YN (P63/mmc) was studied in DFT (PBEsol), where its atomic volume equals 16.8 Å³/atom. Measurements on YN (Fm-3m) find a volume of 14.65 Å³/atom (diffraction). Within DFT (PBEsol), yttrium oxytelluride (Y2O2Te) (I4/mmm) is found to have an atomic volume of 18.5 Å³/atom. Within PET-OMat-S (machine-learned potential), Ba2TiSnO6 (barium titanium tin oxide) (P4/mmm) (biaxially strained by -0.8% in the (100) plane) is found to have an atomic volume of 13.8 Å³/atom. Be2C (Fm-3m) was studied in DFT-LDA, where its atomic volume equals 6.5 Å³/atom. Experimentally, Be2C (Fm-3m) has a volume of 6.77 Å³/atom (diffraction). GaInNSb (P3m1) (biaxially strained by -1% in the (0001) plane) was studied in DFT (PBEsol), where its atomic volume equals 21.2 Å³/atom. Within PET-MAD-S 1.6 (machine-learned potential), Pb2BeSn2Te5 (lead beryllium tin telluride) (P4mm) is found to have an atomic volume of 30.5 Å³/atom. Sc2TaVAl2As2 (Pm) (at 6 GPa) was studied in MACE-MPA-0 (machine-learned potential), where its atomic volume equals 16.5 Å³/atom. Within DFT (PBE), Bi3Sb5 (bismuth antimonide) (Cm) (Cm configuration, 42% heteroatomic pairs) is found to have an atomic volume of 34.0 Å³/atom. Within DFT (PBEsol), CaMnIrP2 (calcium manganese iridium phosphide) (I-4m2) is found to have an atomic volume of 15.1 Å³/atom. zinc-blende ZnS was studied in optB88-vdW, where its atomic volume equals 20.3 Å³/atom. In the lab, ZnS (F-43m) shows a volume of 19.84 Å³/atom (diffraction). Cs2TlNiF6 (Fm-3m) (at 15 GPa) was studied in DFT-LDA, where its atomic volume equals 14.1 Å³/atom. silica (SiO2) (Pbca) was studied in PET-OMat-S (machine-learned potential), where its atomic volume equals 8.3 Å³/atom. When SiO2 (P3121) is measured, the volume is 12.58 Å³/atom (diffraction). Within DFT (PBE), Mg3SnSi2N6 (P31m) (-1% biaxial strain in the (11-20) plane) is found to have an atomic volume of 11.8 Å³/atom. KYF4 (R-3m) was studied in DFT (PBE), where its atomic volume equals 16.6 Å³/atom. When KYF4 (P32) is measured, the volume is 15.83 Å³/atom (293 K, diffraction). Within DFT (PBE), Mo4Re2Fe7 intermetallic (R-3m) is found to have an atomic volume of 12.7 Å³/atom. WTiS4 (tungsten titanium sulfide) (Imma) (pressure: 10 GPa) was studied in DFT (PBEsol), where its atomic volume equals 15.7 Å³/atom. IrCu2In (R3m) (at 2.5 GPa) was studied in DFT (PBEsol), where its atomic volume equals 14.0 Å³/atom. Sr2SnTiO6 (strontium tin titanium oxide) (Pmm2) was studied in r2SCAN meta-GGA, where its atomic volume equals 12.7 Å³/atom. ordered Hg0.5Zn0.5S (P6_3mc) (+2.25% [1-100] uniaxial strain) was studied in Stillinger-Weber (force field), where its atomic volume equals 22.5 Å³/atom. La2Sb (I4/mmm) was studied in PET-OMat-S (machine-learned potential), where its atomic volume equals 32.9 Å³/atom. When La2Sb (I4/mmm) is measured, the volume is 32.32 Å³/atom (diffraction). ordered Hg0.5Cd0.5Se (P6_3mc) was studied in PBE+D3(BJ), where its atomic volume equals 29.0 Å³/atom. Within r2SCAN meta-GGA, CrSi2-type Sn2Hf is found to have an atomic volume of 22.3 Å³/atom. Within GFN1-xTB (tight binding), 4H-SiC (P63mc) (started as P63mc) is found to have an atomic volume of 11.3 Å³/atom. Measurements on SiC (R3m) find a volume of 10.33 Å³/atom (diffraction). A7 antimony was studied in DFT (PBE), where its atomic volume equals 31.8 Å³/atom. In the lab, it shows a volume of 30.20 Å³/atom (diffraction). RuCoVSi6 (ruthenium cobalt vanadium silicide) (P3m1) was studied in PET-OMat-S (machine-learned potential), where its atomic volume equals 14.4 Å³/atom. Au2BiAlO4 (P-3m1) was studied in DFT (PBEsol), where its atomic volume equals 13.7 Å³/atom. Pt2Sn intermetallic (P6_3/mmc) (pressure: 20 GPa) was studied in r2SCAN meta-GGA, where its atomic volume equals 15.8 Å³/atom. Within DFT (PBE), GaAlNAs (P3m1) is found to have an atomic volume of 16.9 Å³/atom. rhombohedral aluminum carbide (+2.4% [1-100] uniaxial strain) was studied in DFT (PBE), where its atomic volume equals 11.8 Å³/atom. Experimentally, unstrained Al4C3 (R-3m) has a volume of 11.42 Å³/atom (diffraction). Within DFT (PBE), ZrHf3Ba4O10S2 (P4mm) (biaxially strained by +2% in the (001) plane) is found to have an atomic volume of 17.1 Å³/atom. PtSnS2Se2 (P3m1) was studied in rev-vdW-DF2, where its atomic volume equals 22.1 Å³/atom. Within rev-vdW-DF2, ZnSnO2 (P4mm) is found to have an atomic volume of 17.3 Å³/atom.